Simulation summary

Task: estimate the DFT-HSE06 result for the (010) surface of PbSnS2 (space group C2/m) (4.1 Å film) (remark: doubtful: it includes the strain energy of another functional's geometry).
Answer: surface energy 0.08 J/m²

Task: estimate the DFT-HSE06 result for PdRb₂Cl₃I (space group No. 38).
Answer: calculated band gap 2.40 eV

Task: estimate the DFT-r2SCAN result for Al2BP2As (space group I-4m2).
Answer: mean electron mass 0.34 electron masses

Q: What does DFT-r2SCAN give for Ga substituting for Zn (next to 6 La and 3 Mg) in MgLaZn (space group P31m) (1 in 9)?
A: The density of states within about 0.4 eV of the Fermi level is 0.786 states/eV per atom.

Task: estimate the vdW-DF-cx result for Ga at the Sn position (GaSn) in ZrTi₂SnS₈ (zirconium titanium tin sulfide) (space group No. 10) (on 1 of 4 sublattice sites).
Answer: calculated gap between filled and empty levels 0.000 eV

Task: estimate the N12 result for Cu at the Nb position (CuNb) in NbO (niobium monoxide) (space group No. 221) (on 1 of 12 sublattice sites).
Answer: substitution energy 2.43 eV

Task: estimate the HSEsol result for Si at the N position (SiN) in CuNO₃ (copper(I) nitrate) (space group No. 167) (on 1 of 8 sublattice sites).
Answer: calculated widest gap near the Fermi level 0.596 eV, calculated gap between filled and empty levels 0.000 eV, net spin moment of the cell 0.998 μB and largest spin moment on one atom 0.202 μB

Task: estimate the PET-OMat-S (machine-learned potential) result for Ta₂Te₃ (tantalum telluride) (space group No. 11) (remark: doubtful: it relaxed to a cell whose proportions differ from the given one's by over 8%).
Answer: volume 29.4 Å³ per atom
As measured, Ta2Te3 (C2/m) has a volume of 25.83 Å³/atom (diffraction).

Task: estimate the DFT-HSE06 result for Sc₄Pd₄SnPb intermetallic (space group No. 83).
Answer: density of states within about 0.4 eV of the Fermi level 0.386 states/eV per atom and energy of mixing from Sc2Pd2Sn and Sc2Pd2Pb in the P4/mbm structure -0.795 meV/atom

Q: What does PBEsol+SOC give for a neutral Al vacancy (site 2 of 2) in GaAl3N4 (space group P-4m2) (32-atom cell) (remark: doubtful)?
A: The net spin moment of the cell is 0.499 μB, the largest spin moment on one atom is 0.163 μB and the largest orbital moment on one atom, in size is 0.000 μB.

Q: What does B3LYP give for Cu₃CaYS₄ (copper calcium yttrium sulfide) (space group No. 215)?
A: The calculated band gap is 3.03 eV.

Q: What does DFT-HSE06 give for Ag at the Zn position (AgZn) (site 1 of 2) in BeZn₃O₄ (beryllium zinc oxide) (space group No. 31) (on 1 of 12 sublattice sites) (remark: doubtful: it includes the strain energy of another functional's geometry)?
A: The substitution energy is 4.30 eV.